Calculated properties

| Crystal | Symmetry | System | Theory | Remark | Result | observed |
|---|---|---|---|---|---|---|
| Na3BiO4 | I-42m | (100) surface, 13.1 Å film | r2SCAN | - | calculated E_gap 1.17 eV | bulk Na3BiO4 (monoclinic, P2/c): band gap = 2.61 eV (powder) |
| CaN2 | I4/mmm | C substituting for N, 10% C | r2SCAN | - | lattice constant a 3.604 Å; lattice parameter c 5.999 Å; ⟨d_NN⟩ at the dopant site 1.205 Å; change in cell volume per atom 1.974 % | - |
| Ti4AlSi3 | I4/mmm | As substituting for Si (next to 4 Si and 8 Ti), 8.33% As | PBEsol | - | DOS near E_F (about ±0.4 eV) 0.636 states/eV per atom | - |
| BaSr₂Ti₃O₉ | P3̄m1 | neutral O vacancy (site 2 of 2), 30 atoms per supercell, pure elements as reference | SevenNet-l3i5 (machine-learned potential) | - | energy of formation 4.91 eV | - |
| ordered Sb₂Se₁.₅Te₁.₅ | C2/m | freestanding sheet, 1-layer | PBE+D3(BJ) | - | effective mass of electrons 0.11 m_e | - |
| I-Cu2WS4 | I-42m | sheet, 1 layer | LDA | - | hole effective mass (harmonic mean over directions) 0.533 m_e | - |
| IrCo₂Ni | P2₁/m | - | PBE | - | V/N 12.0 Å3/atom | - |
| simple cubic germanium | - | (0 0 1) slab, 16.3-Å-thick slab | PBE | doubtful: the k-mesh, or the interpolation on it, may be too coarse | average nearest-neighbor distance ⟨d_NN⟩ 2.634 Å; film thickness (nucleus to nucleus) 13.34 Å | - |